Simulation summary

PBEsol predicts that chalcopyrite AgAlS2 in #122 has a calculated largest eigenvalue gap in the neighborhood of the Fermi level of 1.818 eV and a calculated highest occupied to lowest unoccupied eigenvalue gap of 1.818 eV. In the lab, it shows a band gap of 3.13 eV (chalcopyrite).
HSE06 predicts that rhombohedral UCaO4 has a calculated largest eigenvalue gap in the neighborhood of the Fermi level of 3.854 eV and a calculated highest occupied to lowest unoccupied eigenvalue gap of 3.854 eV.
HSE06 predicts that As substituting for O (site 1 of 2) in ramsdellite TiO2 in Pnma (1 in 16) has a calculated largest eigenvalue gap in the neighborhood of the Fermi level of 0.823 eV, a calculated highest occupied to lowest unoccupied eigenvalue gap of 0.627 eV, a net spin magnetic moment per cell of 1 μB and a max. atomic spin moment ms of 0.428 μB. As measured, undoped TiO2 (anatase, I41/amd) has a band gap of 3.2 eV.
HSE06 gives a neutral Fe-on-Li antisite in LiLa2FeO6 in R-3 (40-atom cell) (remark: not the ground state; doubtful) a calculated largest eigenvalue gap in the neighborhood of the Fermi level of 1.206 eV.
HSE06 gives a substitutional arsenic impurity at the silicon site in Mg2SiO4 in #164 (1 in 6) a calculated largest eigenvalue gap in the neighborhood of the Fermi level of 3.241 eV, a calculated highest occupied to lowest unoccupied eigenvalue gap of 1.770 eV, a net spin magnetic moment per cell of 1 μB and a max. atomic spin moment ms of 0.301 μB. In experiments on undoped Mg2SiO4 (forsterite, Pnma), the band gap is 8.7 eV (300 K, normal-incidence specular reflectance).
r²SCAN gives a neutral selenium-on-bismuth antisite (site 1 of 2) in Pb7Bi4Se13 in #2 (48-atom cell) a calculated largest eigenvalue gap in the neighborhood of the Fermi level of 0.220 eV and a calculated highest occupied to lowest unoccupied eigenvalue gap of 0.000 eV. In the lab, undoped Pb7Bi4Se13 (C2/m) shows an optical gap of 0.23 eV (at an unstated temperature, by diffuse reflectance).
r2SCAN+D3(BJ) predicts that the neutral sulfur vacancy (site 4 of 6) in ordered W0.75Mo0.25S1.5Te0.5 in #156 (36-atom cell) has a calculated largest eigenvalue gap in the neighborhood of the Fermi level of 0.206 eV and a calculated highest occupied to lowest unoccupied eigenvalue gap of 0.000 eV.
r²SCAN predicts that Cd4Hg2S5Se in P3m1 has a calculated largest eigenvalue gap in the neighborhood of the Fermi level of 0.314 eV and a calculated highest occupied to lowest unoccupied eigenvalue gap of 0.314 eV.
r²SCAN gives a substitutional germanium impurity at the oxygen site in ceria (CeO2) (12.5% Ge) a calculated largest eigenvalue gap in the neighborhood of the Fermi level of 1.876 eV and a calculated highest occupied to lowest unoccupied eigenvalue gap of 0.444 eV. Experimentally, undoped CeO2 (cubic, Fm-3m) has a band gap of 3.2 eV.
r2SCAN+D3(BJ) predicts that Hg3Zn5S8 in Pm has a calculated largest eigenvalue gap in the neighborhood of the Fermi level of 1.160 eV and a calculated highest occupied to lowest unoccupied eigenvalue gap of 1.160 eV.
PBE0 predicts that a substitutional silver impurity at the nickel site (site 2 of 3) in Ba6Ni5O15 in #155 (1 in 5) (remark: doubtful) has a calculated largest eigenvalue gap in the neighborhood of the Fermi level of 2.504 eV.
HLE17 gives α-PbO2-type SnO2 a calculated largest eigenvalue gap in the neighborhood of the Fermi level of 1.805 eV and a calculated highest occupied to lowest unoccupied eigenvalue gap of 1.805 eV. Experimentally, SnO2 (Pbcn) has a band gap of 3.74 eV (film, optical transmission).